formula; symmetry; case; theory; calculated VBM–CBM gap [eV]; expt.
InS2Ta; P-6m2; +2.4% [0001] uniaxial strain; HSEsol; 0.00; -
AgPtTa6; Pm-3; -; HSE12s+SOC; 0.00; -
AlBNP; P3m1; under an applied pressure of 5 GPa; mBJ; 2.34; -
CdHgSe2; Pmc2_1; -; hybrid DFT (HSE06); 0.70; -
Ti3Sn; Pm-3m; +0.8% biaxial strain in the (001) plane; BEEF-vdW; 0.00; -
Au2GeS3; Cc; -; HISS+SOC; 1.90; -
In2NSb; P3m1; on the lattice of In2NAs; GAM; 0.00; -
calcium stannate; R-3; -3% [11-20] uniaxial strain; DFT (r2SCAN); 3.84; unstrained CaSnO3 (R-3): band gap = 4.4 eV (powder, optical absorption)
CNbZr2; Cmcm; (010) biaxial strain, ε = +2%; DFT (LDA); 0.00; -
MoNb2Zn; P4/mmm; -0.75% [110] uniaxial strain; DFT (r2SCAN); 0.00; -
BiO8SbSc2; Immm; -; TASK; 1.47; -
tetragonal hafnium oxide; -; -; GLLB-SC; 7.84; HfO2 (phase not stated): band gap = 5.9 eV
Ge2Ir; P6/mmm; -; DFT (PBEsol); 0.00; -
As5Ta3; Cmcm; -; hybrid DFT (HSE06); 0.00; -
AgAuS; P21/m; +2% biaxial strain in the (100) plane, other dimensions held; r²SCANh; 1.05; -
Zn3CdO2S2; C2; +3% biaxial strain in the (001) plane, other dimensions held; HSE03; 1.72; -
AuSrZn3; Fmm2; -; HSE12+SOC; 0.00; -
zinc oxide; I4cm; (110) biaxial strain, ε = -3%; DD-r²SCANH; 3.37; unstrained ZnO (hexagonal (C6v)): band gap = 3.44 eV (single crystal, direct)
Zr4AgAl3; Pmmm; -; hybrid DFT (HSE06); 0.00; -
Au3Pt; P-6m2; -; rSCAN; 0.00; -
AuIrMnPt; Pmmm; -; LDA (VWN); 0.00; -
AlHfTaO6; P42nm; on the lattice of ScHfTaO6; DFT (r2SCAN); 3.32; -
InNaSe2; P-3m1; -; DD-PBE0; 1.79; -
Ge3La4Sn; Cm; (010) biaxial strain, ε = -3%; DFT (PBEsol); 0.00; -
CsNaS2Zn; C2/c; -; DSH; 4.60; -
CdF6Th; Fm-3m; in the CaThF6 lattice; DFT (PBEsol); 5.48; -
Ge5PbSi2; P3m1; -; hybrid DFT (HSE06); 0.00; -
CoGa2Ni; P4/mmm; -; HISS; 0.00; -
GeO6Se2; P2_1/c; (100) biaxial strain, ε = +1%; PBEsol0; 6.47; unstrained GeO6Se2 (P21/c): band gap = 5.27 eV (powder, optical diffuse reflectance)
silver dithionate; P2_1/m; -; mBJ; 2.34; -
GePd5PtSi2; Amm2; -; SOGGA11; 0.00; -
AgNiTe2; R-3m; -; r²SCAN+rVV10; 0.00; -